Crystal; Space group; Theory; Remark; Result; expt.
B1 KCl; -; HSE06 hybrid DFT; -; calculated minimum vertical gap between the valence and conduction bands 6.50 eV; band gap = 8.5 eV (NaCl structure, approximate value)
K2TeI2Cl4; I4/m; HSE06 hybrid DFT; -; "calculated minimum vertical gap between the valence and conduction bands 2.85 eV; calculated band gap with SOC 2.31 eV"; -
Ag2HfBr6; R-3; HSE06 hybrid DFT; -; calculated minimum vertical gap between the valence and conduction bands 3.49 eV; -
filled skutterudite CeRu4P12; -; HSE06 hybrid DFT; -; calculated minimum vertical gap between the valence and conduction bands 0.37 eV; optical gap = 0.2 eV (filled skutterudite, optical)
spinel CdCr2O4; Fd-3m; HSE06 hybrid DFT; -; "calculated minimum vertical gap between the valence and conduction bands 4.32 eV; calculated band gap with SOC 4.06 eV"; -
Ba3Ti2O7; I4/mmm; HSE06 hybrid DFT; -; "calculated minimum vertical gap between the valence and conduction bands 3.45 eV; crystallographic density D_x 6.07 g/cc; decomposition energy (negative if stable) 20 meV per atom"; -
RbAg3Te2; C2/m; HSE06 hybrid DFT; -; "calculated minimum vertical gap between the valence and conduction bands 1.01 eV; calculated band gap with SOC 0.86 eV"; -
In5SnSb3Te; C2221; HSE06 hybrid DFT; -; "calculated minimum vertical gap between the valence and conduction bands 0.36 eV; calculated band gap with SOC 0.13 eV"; -
Cs3ReN3; P21/c; HSE06 hybrid DFT; -; calculated minimum vertical gap between the valence and conduction bands 2.19 eV; -
ZrP2O7; Pnnm; HSE06 hybrid DFT; -; "calculated minimum vertical gap between the valence and conduction bands 6.11 eV; calculated band gap with SOC 6.11 eV; crystallographic density D_x 2.82 g/cc; decomposition energy (negative if stable) 14 meV per atom"; ZrP2O7 (cubic, Pa-3): density = 3.135 g/cm³
Nd5AgSe8; I-4; r²SCAN+rVV10; 4f levels left out; calculated minimum vertical gap between the valence and conduction bands 1.88 eV; -
MgZnO2; P3m1; HSE06 hybrid DFT; -; calculated minimum vertical gap between the valence and conduction bands 3.54 eV; MgZnO2 (alloy, P63mc): band gap = 4.5 eV (film)
langasite-type Ba3Zn3(TeO6)(PO4)2; -; HSE06 hybrid DFT; -; "calculated minimum vertical gap between the valence and conduction bands 5.08 eV; calculated band gap with SOC 5.00 eV"; -
Zr8Mo4O16(AsO4)(PO4)7; P1; HSE06 hybrid DFT; -; "calculated minimum vertical gap between the valence and conduction bands 4.85 eV; calculated band gap with SOC 4.83 eV; crystallographic density D_x 3.32 g/cc; decomposition energy (negative if stable) -2 meV per atom"; -
MgAgAs-type PrNiBi; -; HSE06 hybrid DFT; 4f levels left out; "calculated minimum vertical gap between the valence and conduction bands 1.32 eV; calculated band gap with SOC 0.35 eV"; -
NaMn6(P3O10)(P2O7)2; P21/m; r²SCAN+U; -; calculated minimum vertical gap between the valence and conduction bands 4.21 eV; -